DFT results

r²SCAN predicts that Hf2CS2 (P-3m1, #164) has a V/N of 18.6 A^3/atom.
Experiment gives NaNO3 (R-3c) a volume of 12.48 Å³/atom (293 K, diffraction). r²SCAN predicts that sodium nitrate (C2/c, #15) has a V/N of 12.7 A^3/atom.
r2SCAN+U predicts that LiAgCrF6 (C2/c, #15) has a V/N of 11.9 A^3/atom.
Experiment gives Ca2RuO4 (Pbca) a volume of 12.69 Å³/atom (diffraction). r²SCAN predicts that dicalcium ruthenate (Pbca, #61) has a V/N of 12.7 A^3/atom.
r²SCAN predicts that Zr5In3Al (P6_3/mcm, #193) has a V/N of 21.8 A^3/atom.
When Se (P3121) is measured, the volume is 26.10 Å³/atom (diffraction). GGA-PBE gives trigonal selenium a V/N of 29.8 A^3/atom.
r2SCAN+rVV10 predicts that La2Mn2O3Se2 (I4/mmm, #139) has a V/N of 17.7 A^3/atom.
GGA-PBE predicts that CsAgNd2Te4 (Cmcm, #63) has a V/N of 37.0 A^3/atom.